Simulation summary

vdW-DF-C09 run on (100)-oriented monoclinic CuNi surface (space group C2/m, no. 12), 4.0-Å-thick slab finished: magnetic moment = 0.18 μ_B/atom
WC run on FeNi, (110) surface slab, thickness t ≈ 10 Å finished: magnetic moment = 1.69 μ_B/atom
LDA run on hexagonal FeGe (space group P6/mmm), (10-10) surface, 15.6 Å film finished: magnetic moment = 0.55 μ_B/atom
r²SCAN+rVV10 run on (001)-oriented cubic CrTe surface (space group Fm-3m, no. 225), 11.4-Å-thick slab finished: magnetic moment = 2.00 μ_B/atom
LDA run on monoclinic Ni2Fe3 (space group C2/m, no. 12) finished: magnetic moment = 1.81 μ_B/atom; vs expt.: Fe0.6Ni0.4 (alloy, Fm-3m): saturation moment per atom 1.78 μB (magnetisation)
r²SCAN run on MgCuO3 (space group R-3), (0001) surface, 18.2 Å film finished: magnetic moment = 0.20 μ_B/atom
LDA run on (100)-oriented orthorhombic SnFeMn2 surface (space group Ama2, no. 40), 4.2-Å-thick slab finished: magnetic moment = 2.13 μ_B/atom
PBEsol run on rhombohedral Ni3Ti3O8 (space group R-3m, no. 166) (remark: doubtful) finished: magnetic moment = 0.29 μ_B/atom
PBEsol run on tetragonal AuIrMn2 (space group P4/mmm, no. 123) (remark: not the ground state) finished: magnetic moment = 1.67 μ_B/atom
r²SCAN+rVV10 run on molysite (FeCl3) (space group R-3, no. 148) (remark: not the ground state) finished: magnetic moment = 1.25 μ_B/atom
HSE03 run on (001)-oriented orthorhombic ZnMn2S3 surface (space group Immm, no. 71), 5.3-Å-thick slab (remark: not the ground state) finished: magnetic moment = 1.67 μ_B/atom
LDA run on PtCo, (001) surface slab, around 9 Å thick, {311} surface in the parent cubic setting finished: magnetic moment = 1.13 μ_B/atom
r²SCAN+rVV10 run on (11-20)-oriented trigonal NiCo2Fe3 surface (space group P-3m1, no. 164), 6.0-Å-thick slab finished: magnetic moment = 2.24 μ_B/atom
LDA run on orthorhombic MnP (space group Pnma), (001) surface, 5.8 Å film finished: magnetic moment = 0.95 μ_B/atom
LDA run on rhombohedral Fe6LiGe4 (space group R-3m, no. 166) finished: magnetic moment = 0.84 μ_B/atom
AM05 run on B20 MnSi finished: magnetic moment = 0.44 μ_B/atom; vs expt.: saturation moment per atom 0.2 μB (B20, spontaneous moment per Mn; helimagnetic in zero field)